Calculated properties

1. willemite-II Si3N4 [I-43d]: LAK (remark: doubtful: it includes the strain energy of another functional's geometry) total-energy difference E − E_Fd3̄m -124.0 meV/atom
2. D022 TiAl₃, under uniaxial strain of -2.4% in the [110] direction: DFT (LDA) (remark: without LO-TO splitting) ω_max(Γ) 395 cm^-1
3. BaPbZrNbO6 [F-43m]: MACE-MPA-0 (machine-learned potential) atomic volume 15 A^3/atom
4. CdHgSeTe [P3m1]: DFT-PBEsol lowest zone-centre optic mode frequency (negative when imaginary) 23.97 cm^-1
5. GeBiSbS₄ [R3m]: revTPSS computed band gap 0.2 eV
6. VWN₂ (vanadium tungsten nitride) [P3̄m1], using the CrWN₂ cell parameters: DFT-PBEsol lowest zone-centre optic mode frequency (negative when imaginary) 223.2 cm^-1
7. SnMoTe₄ (tin molybdenum telluride) [P3̄m1]: rev-vdW-DF2 heat of formation 0.0 eV/atom
8. fluorite CdF₂: PET-MAD-S 1.6 (machine-learned potential) (remark: without LO-TO splitting) ω_max(Γ) 310 cm^-1; vs expt.: highest zone-centre phonon 315 cm⁻¹ (300 K, Raman scattering)
9. SbNbSe₄ [P6̄m2]: rVV10 heat of formation -0.3 eV/atom
10. Ti₄CrN₅ (titanium chromium nitride) [Immm]: DFT-PBEsol heat of formation -1.7 eV/atom
11. intermetallic TiTa₂W₃ [P2/m], (100)-plane biaxial strain: +2.4%: DFT (r2SCAN) atomic volume 17 A^3/atom
12. HgZnSSe [R3m], -3.6% uniaxial strain along [0001], other dimensions held: DFT-PBE computed band gap 0.0 eV